formula, symmetry, functional, result, experiment
rhombohedral Mg4PdAg2 intermetallic, R-3m, DFT-HSE06, incompressibility 59 GPa, -
Hg2GeSe4, I-42m, PET-OMAD-S (machine-learned potential), volume 27.7 Å³ per atom, "Hg2GeSe4 (I-4): volume 25.87 Å³/atom (150 K, diffraction)"